{"formula": "zinc-blende GaN", "sg": "F-43m", "case": "(110) surface, 6.4 Å film", "xc": "PBE0@PBE", "electron affinity [eV]": 3.53, "measured": "GaN (wurtzite, P63mc): electron affinity = 4.1 eV (298 K)"}
{"formula": "MgIn2Se4", "sg": "R-3m", "case": "two-dimensional (2D) nanosheet, 1 layer thick", "xc": "PBE", "electron affinity [eV]": 4.36}
{"formula": "AlAs", "case": "thin film exposing the (110) face, thickness ≈ 14 Å", "xc": "PBEsol", "electron affinity [eV]": 4.61}
{"formula": "β-InSe", "case": "two-dimensional (2D) nanosheet, 2-layer", "xc": "PBEsol+D3(BJ)", "electron affinity [eV]": 4.69, "measured": "InSe (layered, R3m): electron affinity = 4.45 eV (few layers)"}
{"formula": "Zn5SSe3Te", "sg": "Imm2", "case": "(010) facet, slab thickness = 8.0 Å", "xc": "PBE", "electron affinity [eV]": 3.29}
{"formula": "K2PtC2", "sg": "P-3m1", "case": "(11-20) facet, slab thickness = 5.2 Å", "xc": "PBE", "electron affinity [eV]": 0.68}
{"formula": "A-type Sc2O3", "case": "(0001) facet, slab thickness = 5.5 Å", "xc": "LDA", "electron affinity [eV]": 3.63}
{"formula": "Pb3SeTe2", "sg": "P-3m1", "case": "(11-20) surface, 9.1 Å film", "xc": "PBE", "electron affinity [eV]": 3.82}